Computed values

formula; space group; case; functional; remark; result; experiment
rhombohedral NiO; R-3m, rhombohedral; -; GGA-PBEsol; -; "Voigt–Reuss–Hill shear modulus 76.18 GPa; Young's modulus E in the Hill approximation 205.2 GPa; c11 323.1 GPa; c12 166.4 GPa; c13 185.7 GPa; c33 287.1 GPa"; shear modulus 90.77 GPa (298 K, Voigt-Reuss-Hill average of measured pseudocubic elastic constants), Young's modulus 231.9 GPa (single crystal, 298 K, Voigt-Reuss-Hill average of measured pseudocubic elastic constants)
triclinic PtPdTe4O10; P-1, triclinic; -; DFT-LDA; -; calculated VBM–CBM gap 0.4 eV; -
rhombohedral MnNi; R-3m, rhombohedral; -; GGA-PBEsol; doubtful; "density 9.165 g/cm³; mean distance to the closest neighbouring atom 2.423 angstrom; lattice parameter a 2.423 angstrom; length of lattice vector c 12.14 angstrom; mean Mn-site bond distance (CN = 12) 2.442 angstrom"; -
orthorhombic AlMnLi2F7; Imma, orthorhombic; -; PBE+U; -; largest local spin magnetic moment μ_spin 4.680 Bohr magnetons; -
rhombohedral Ti2AlCuO6; R3, rhombohedral; -; GGA-PBEsol; doubtful; average electron effective mass 2.96 m_e; -
rhombohedral Ti2Si3C5; R3m, rhombohedral; -; TPSS; -; average electron effective mass 0.72 m_e; -
NbMnSi; P-62m; -; GGA-PBEsol; -; net magnetization 0.2 μ_B/atom; -
monoclinic GaAgSSe; Pm, monoclinic; ε_biax = -2.25% in the (010) plane; PBE+D3(BJ); doubtful; "lattice parameter a 3.756 angstrom; longest Ag bond length in the first coordination shell 2.723 angstrom"; -
cubic Fe3Ge; Pm-3m, cubic; -; DFT-LDA; -; "density of states N(E) averaged over approximately EF ± 0.2 eV 0.958 states/eV per atom; DOS spin polarization near EF -51.34 %; largest local spin magnetic moment μ_spin 2.015 Bohr magnetons"; ordered moment 2.2 μB (for Fe, by magnetisation measurements)
monoclinic Ta2LuYO8; C2, monoclinic; +2.4% (001) biaxial strain, out-of-plane dimension fixed; r²SCAN; doubtful; strain energy per atom 13.43 meV atom⁻¹; -
cubic In2Ba6NF; Fm-3m, cubic; -1.2% uniaxial strain parallel to [001]; GGA-PBEsol; -; "density of states N(E) averaged over approximately EF ± 0.2 eV 0.905 states/eV per atom; strain energy per atom 0.524 meV atom⁻¹; applied uniaxial stress (σ > 0 for tension) -0.438 GPa"; -
rhombohedral Ge9Si; R3m, rhombohedral; -1.5% (0001) biaxial strain, out-of-plane dimension fixed; GGA-PBE; -; calculated VBM–CBM gap 0.0 eV; -